Computed values

At the r2SCAN+rVV10 level, rhombohedral BiNaSe2 (R-3m) shows a formation energy of -0.86 eV per atom.
According to hybrid DFT (HSE06), trigonal SiTe2Th2 (P-3m1) has a computed least direct gap of 0.61 eV and a computed band gap with spin-orbit coupling of 0.07 eV.
At the RPBE level, the (115) face of tetragonal Au11Cu5Pd2Pt2 (P4/mmm) shows an adsorption energy of H by RPBE of -0.42 eV, an adsorption energy of O by RPBE of 1.34 eV and an adsorption energy of H less that of O by RPBE of -1.75 eV.
According to DFT (r2SCAN), trigonal Mg3N4Sc2 (P-3m1) has a density of 3.38 g/cm³, an energy above competing phases of 274 meV/atom and a cohesive energy of 4.80 eV/atom.
At the DFT (r2SCAN) level, the (100) surface of MnScTiO4 (Imma) shows a surface energy of 1.47 J/m².
According to DFT (r2SCAN), the (11-1) face of monoclinic CFe12N2 (C2/c) has a work function of 4.16 eV.
At the hybrid DFT (HSE06) level, orthorhombic barium digermanate (BaGe2O5) (Cmce) shows a formation energy of -2.09 eV per atom.
At the r2SCAN+rVV10 level, tetragonal As16Cu2MoSn7Zn6 (P-4) shows a volume of 24.3 Å³ per atom.
At the r2SCAN+rVV10 level, the (012) face of triclinic Br18Cs6InPb5 (P-1) shows a surface energy of 0.25 J/m².
According to DFT (r2SCAN), the (130) face of orthorhombic Co3CuInNb3Sn2 (Imm2) (treated as non-magnetic) (remark: may be polar) has a surface energy of 2.24 J/m².
According to DFT (r2SCAN), cubic C4Ti3V (Pm-3m) has a formation energy of -0.86 eV per atom.
According to r2SCAN+rVV10, rhombohedral As6O25Si5 (R-3) has a net magnetic moment of 0.00 μB per atom.
According to r2SCAN+rVV10, orthorhombic BeFeRb2Te4Zn (I222) has a formation energy of -0.65 eV per atom.
According to DFT (r2SCAN), orthorhombic CuGaGe2Hf2 (Immm) has a density of 10.57 g/cm³, a cohesive energy of 5.00 eV/atom and a states at Fermi level of 0.394 per eV per atom.
According to DFT (PBEsol), CrSi2-type niobium digermanide has a bulk modulus of 159 GPa.
According to DFT (r2SCAN), the (001) face of tetragonal Ru2Si2Sm (P4/nmm) has a surface energy of 1.69 J/m².
At the SCAN level, K2Ti5O10 (Cmcm) (remark: the magnetic order is undecided) shows a net magnetic moment of 0.12 μB per atom.
At the DFT (r2SCAN) level, tetragonal Sc8Si5 (I4/mcm) (remark: the magnetic order is undecided) shows a largest atomic moment of 0.27 μB, a magnetisation of 0.14 T, a size of the spin polarisation at Fermi level of 46 % and a lead of parallel spins over the best other order of 0.0 meV per magnetic atom.
At the DFT (r2SCAN) level, Mo (Im-3m) shows a formation energy of 0.00 eV per atom.
At the DFT (r2SCAN) level, the (100) face of tetragonal Ga4Ge5La2Lu10Mg9O48Ta2 (I-4) shows a surface energy of 2.60 J/m².
At the DFT (r2SCAN) level, tetragonal B2HMoTeTi4 (I4/mcm) shows a density of 6.42 g/cm³, an energy above competing phases of -10 meV/atom, a cohesive energy of 5.31 eV/atom and a states at Fermi level of 0.27 per eV per atom.
At the DFT (r2SCAN) level, tetragonal CsHf2Ir8Sb2 (P4/mmm) shows a bulk modulus of 89 GPa.
At the a hydrogen-like model (on r2SCAN's band mass) level, Ga at the Mg position (GaMg) in tetragonal HfMgN4W (P4_122) (remark: a hydrogen-like estimate) shows a Ga's donor level below the conduction-band bottom, by HSE06 of 0.01 eV and a defect's deepest level by HSE06, from the nearer band edge of 0.01 eV.
At the DFT-LDA level, the (001) face of tetragonal HfPt5Sn (P4/mmm) shows a work function of 5.03 eV.
At the hybrid DFT (HSE06) level, rhombohedral CoI2LuSbSc (R3m) shows a computed band gap of 1.22 eV.
At the DFT (r2SCAN) level, tetragonal BiHf2 (I4/mmm) (remark: the magnetic order is undecided) shows a net magnetic moment of 0.13 μB per atom.
According to DFT (r2SCAN), trigonal ordered Co3Ge0.5Si0.5 (P-3m1) has a shear modulus of 67 GPa and a Young's modulus of 181 GPa.
At the DFT (r2SCAN) level, hexagonal La2O2S (P-3m1) shows a volume of 19.9 Å³ per atom. In the lab, La2O2S (P-3m1) shows a volume of 19.70 Å³/atom (diffraction).
According to DFT (r2SCAN), monoclinic C6Hf5Zr (C2/m) has an adsorption energy of CO by r2SCAN of -1.60 eV.
According to HSE06 with spin-orbit coupling, monoclinic Cu2GeMgO4 (P2/c) has an excess of the least direct gap over the band gap by HSE06 with spin-orbit coupling of 0.18 eV and a narrowing of HSE06's band gap by spin-orbit coupling of 0.01 eV.
According to DFT (r2SCAN), orthorhombic O10Pb3Ru3 (Imm2) has a bulk modulus of 144 GPa.
According to r2SCAN+rVV10, trigonal AuF9Sn (P-3) has a formation energy of -1.70 eV per atom.